Computed values

| formula | symmetry | case | measured | method | remark | result |
|---|---|---|---|---|---|---|
| LuMgSn2 | P4/nmm | - | - | DFT (PBEsol) | - | atomic volume 23.4 Å3/atom |
| YCu | Cmcm | - | YCu (Pm-3m): formation enthalpy -39 kJ/mol | MACE-MPA-0 (machine-learned potential) | - | E_form -0.26 eV atom⁻¹ |
| VHfS4 | I-4 | no spin | - | WC | - | calculated bandgap energy 0.00 eV |
| CrSbS2 | C2/m | - | - | DFT (r2SCAN) | - | net magnetization 0.00 μB per atom |
| TaW6Al | R-3m | - | - | hybrid DFT (HSE06) | - | atomic volume 15.9 Å3/atom |
| SrCaTi4O10 | P1 | -2% isotropic strain within the (100) plane | - | DFT (r2SCAN) | doubtful | hole effective mass mh* harmonically averaged over directions 3.180 m₀ |
| CoPt3 | Pm-3m | +0.5% uniaxial strain along [001] | unstrained CoPt3 (L1_2 ordered, Pm-3m): ordered moment 1.64 μB (for Co, bulk, chemically ordered, polarized neutron scattering) | MS-PBEl | - | DOS within ~0.2 eV of EF 1.365 states/eV per atom; average electron speed at the Fermi level 3.267 10⁵ m/s; spin polarization near the Fermi level -49.24 %; highest spin magnetic moment among all atomic sites 2.186 μ_B |
| C6H3I2NO3 | P-1 | - | - | HSE06+D3 | - | effective mass of electrons 3.67 m₀ |
| TiCo4Ir | F-43m | - | - | rev-vdW-DF2 | - | E_form -0.24 eV atom⁻¹ |
| PdNi5 | C2/m | - | - | DFT (PBEsol) | - | DOS within ~0.2 eV of EF 1.665 states/eV per atom; spin polarization near the Fermi level -80.18 %; highest spin magnetic moment among all atomic sites 0.679 μ_B |
| MgLaIrGe2 | I-4m2 | - | - | BLYP | - | atomic volume 21.1 Å3/atom |
| Sr5Bi2OTe | P4/mmm | - | - | SevenNet-0 (machine-learned potential) | - | E_form -1.53 eV atom⁻¹ |
| Nb7Mo | P4/mmm | +1.5% biaxial (110) strain at constant perpendicular cell length | - | vdW-DF-C09 | - | DOS within ~0.2 eV of EF 1.356 states/eV per atom |
| Ta4Os2NiPdSn4 | I-4 | +1.5% isotropic strain within the (001) plane | - | r2SCAN+rVV10 | - | calculated bandgap energy 0.58 eV |
| MgHg4SeTe4 | Imm2 | - | - | DFT-LDA | - | E_form -0.26 eV atom⁻¹ |
| stannite CuMn2InSe4 | - | uniaxial strain ε = +1% along [110] | - | LC-ωPBE | - | net magnetization 0.00 μB per atom |
| PtSi2O4 | P21/c | -3% uniaxial strain along [100] | - | r2SCAN+rVV10 | - | calculated smallest valence-to-conduction band gap at the same k-point 1.201 eV |
| Al2B2P3As | P3m1 | - | - | PET-MAD-S 1.6 (machine-learned potential) | without LO-TO splitting | highest-frequency Γ mode without LO–TO splitting 731 cm⁻¹ |
| Ca4SnGeSe6 | C2/m | - | - | SevenNet-l3i5 (machine-learned potential) | without LO-TO splitting | highest-frequency Γ mode without LO–TO splitting 202 cm⁻¹ |
| CaPb2Te3 | Immm | uniaxial strain ε = -0.5% along [010] | - | PBE0 | - | calculated bandgap energy 2.27 eV |
| HfZrSeO5 | Pm | uniaxially strained by -1.5% along [010], zero transverse strain | - | MVS | doubtful | effective mass of electrons 0.71 m₀ |
| lanthanum cobaltate | R-3c | +1% isotropic strain within the (0001) plane | unstrained LaCoO3 (Pm-3m): volume 11.15 Å³/atom (diffraction) | DFT (PBEsol) | - | atomic volume 10.9 Å3/atom |
| SrTa4O11 | P6322 | +1% uniaxial strain along [1-100] | - | DFT (r2SCAN) | doubtful | hole effective mass mh* harmonically averaged over directions 1.412 m₀ |
| La2Rh4PdAs3 | P-4m2 | - | - | DFT (r2SCAN) | - | E_form -0.95 eV atom⁻¹ |
| La2Ir4GaSi3 | P-4m2 | - | - | DFT (r2SCAN) | - | calculated bandgap energy 0.00 eV |
| ZrTiPd2Cu2Al2 | P-4m2 | - | - | TPSS | - | DOS within ~0.2 eV of EF 0.462 states/eV per atom |
| strontium manganese trioxide | R-3c | non-spin-polarized | - | DFT-LDA | doubtful: it includes the strain energy of another functional's geometry | ΔE vs. FM start 402.7 meV per Mn atom |
| Mn5CoNi | R3m | -2% isotropic strain within the (0001) plane | - | r2SCAN+rVV10 | - | atomic volume 10.0 Å3/atom |
| NbMoWReSe8 | Pmm2 | - | - | r2SCAN+D3(BJ) | - | DOS within ~0.4 eV of EF 0.400 states/eV per atom |
| Hf3PtS4Te4 | P2/m | - | - | rev-vdW-DF2 | - | atomic volume 25.8 Å3/atom |
| Hf3Ti2Se9Te | P3m1 | - | - | r2SCAN+rVV10 | - | DOS within ~0.4 eV of EF 0.208 states/eV per atom |
| HfMnRhFe | P-42m | - | - | DFT (r2SCAN) | doubtful | atomic volume 15.1 Å3/atom |